DFT results

Q: What does PBE+U give for ZnMnO₂ in #33?
A: The ρ is 4.81 g/cm³.

Task: estimate the DFT-r2SCAN result for Co8H in P-3m1.
Answer: largest atom-resolved magnetic moment 1.98 μB, magnetisation μ0M 1.87 T, magnitude of the spin polarisation P at the Fermi energy 65 % and energy of the lowest non-ferromagnetic order relative to the ferromagnetic state 142 meV per magnetic atom

Task: estimate the DFT-HSE06 result for As₂PoTe₂ in #12.
Answer: theoretical bandgap energy 0.70 eV

Q: What does DFT-r2SCAN give for GdB2C in Pmma?
A: The incompressibility is 155 GPa.

Q: What does DFT-r2SCAN give for CeScNi₄ in #216?
A: The theoretical bandgap energy is 0.00 eV.

Task: estimate the r2SCAN+U result for Cr₃V₃O₁₀ in #2.
Answer: ρ 4.82 g/cm³ and signed distance to the hull of all other phases (positive above) 17 meV/atom

Task: estimate the DFT-r2SCAN result for U₂Hf₆N₇ in #225.
Answer: formation energy from the elements -1.63 eV atom⁻¹

Task: estimate the r2SCAN+D4 result for SbBr₄Cl in #2 (gap: HSE06, wavelength: 589, thickness: 500).
Answer: theoretical Kane parameter Ep for the transition across the lowest direct bandgap 0.35 eV

Task: estimate the DFT-r2SCAN result for EuB8O7N4 in P1.
Answer: average volume per atom 10.5 Å^3/atom

Task: estimate the DFT-r2SCAN result for Ra₂AcNbO₆ in #12.
Answer: formation energy from the elements -3.19 eV atom⁻¹

Q: What does DFT-r2SCAN give for BaMnAs₂ in #25?
A: The largest atom-resolved magnetic moment is 3.96 μB, the magnetisation μ0M is 0.00 T, the magnitude of the spin polarisation P at the Fermi energy is 0.0 % and the energy of the lowest non-ferromagnetic order relative to the ferromagnetic state is -447 meV per magnetic atom.

Task: estimate the DFT-PBE result for lacunar spinel GaTi₄S₈.
Answer: ρ 3.41 g/cm³, signed distance to the hull of all other phases (positive above) -2 meV/atom, atomization energy per atom 4.98 eV atom⁻¹ and electronic density of states at the Fermi level N(EF) 0.28 per eV per atom

Task: estimate the r2SCAN+rVV10 result for Li₃MnAgBi₂ in #24.
Answer: formation energy from the elements -0.32 eV atom⁻¹

Task: estimate the r2SCAN+U result for Mn₃O₂F₆ in #12.
Answer: largest atom-resolved magnetic moment 3.32 μB, magnetisation μ0M 0.00 T and energy of the lowest non-ferromagnetic order relative to the ferromagnetic state -9 meV per magnetic atom

Q: What does BEEF-vdW give for VIr₂ in #62 (compare: mixture)?
A: The formation energy calculated with the BEEF-vdW functional is -0.450 eV atom⁻¹, the BEEF-vdW ensemble standard deviation of the formation energy is 0.067 eV atom⁻¹, the spread of ΔE = E − E(competing-phase mixture) is 6 meV/atom and the fraction of the ensemble in which it is lower in energy than the mixture of competing phases is 0.0 %.

Task: estimate the r2SCAN+rVV10 result for Nb₉Se in #123.
Answer: average volume per atom 17.7 Å^3/atom

Task: estimate the DFT-r2SCAN result for LiC₂O₂ in #12.
Answer: ρ 1.91 g/cm³, signed distance to the hull of all other phases (positive above) 294 meV/atom and atomization energy per atom 5.62 eV atom⁻¹

Task: estimate the r2SCAN+U result for CrVO4-type titanium(III) phosphate.
Answer: ρ 3.50 g/cm³ and signed distance to the hull of all other phases (positive above) -46 meV/atom

Task: estimate the DFT-r2SCAN result for KTcO(PO₄) in #62.
Answer: formation energy from the elements -2.10 eV atom⁻¹

Task: estimate the DFT-PBE result for boron oxide (B₂O₃) in #33.
Answer: magnetization M 0.00 μB/atom

Task: estimate the r2SCAN+rVV10 result for BiSeBr in P3m1.
Answer: average volume per atom 31.6 Å^3/atom

Task: estimate the r2SCAN+U result for ZnCo(SeO₃)₂ in #34.
Answer: magnetization M 0.00 μB/atom

Task: estimate the DFT-r2SCAN result for LiF in Amm2.
Answer: theoretical bandgap energy 7.19 eV
As measured, LiF (Fm-3m) has a band gap of 14.2 eV (single crystal, direct).

Q: What does DFT-r2SCAN give for beta-Mg3As2 in P-3m1?
A: The average volume per atom is 21.1 Å^3/atom.
In the lab, Mg3As2 (Pn-3m) shows a volume of 22.70 Å³/atom (diffraction).

Q: What does DFT-r2SCAN give for KNaCrO₄ in #2 (no spin)?
A: The theoretical lowest direct bandgap is 3.42 eV.

Q: What does PBE with spin-orbit coupling, by independent particles and with the shift to HSE06's gap, where absorption reaches 1 per μm give for TlSe-type thallium indium disulfide in #140 (gap: HSE06, wavelength: 589, thickness: 500)?
A: The optical absorption edge (taken at α = 1 μm⁻¹, SOC included) is 2.39 eV.

Q: What does r2SCANh give for ordered Ba₀.₂Sr₀.₈S in #71?
A: The magnetization M is 0.00 μB/atom.

Task: estimate the DFT-r2SCAN result for LiNiSi in P4/nmm.
Answer: ρ 3.58 g/cm³, signed distance to the hull of all other phases (positive above) 77 meV/atom, atomization energy per atom 4.00 eV atom⁻¹ and electronic density of states at the Fermi level N(EF) 0.36 per eV per atom

Task: estimate the DFT-r2SCAN result for GdMnSi in #129.
Answer: formation energy from the elements -0.65 eV atom⁻¹

Task: estimate the r2SCAN+U result for CoSc₇I₁₂ in #148.
Answer: theoretical lowest direct bandgap 0.41 eV

Q: What does DFT-r2SCAN give for Rb₂Pb(SeO₄)₂ in #166?
A: The average volume per atom is 16.3 Å^3/atom.

Task: estimate the PBEsol+U+V result for iron antimonate (FeSbO₄) in #109 (element: Fe).
Answer: average Hubbard interaction ⟨U⟩ by the linear-response (LR) method 6.32 eV, linear-response inter-site V averaged over the ligands 1.14 eV and d-state share of the valence band edge calculated with PBEsol+U+V 11 %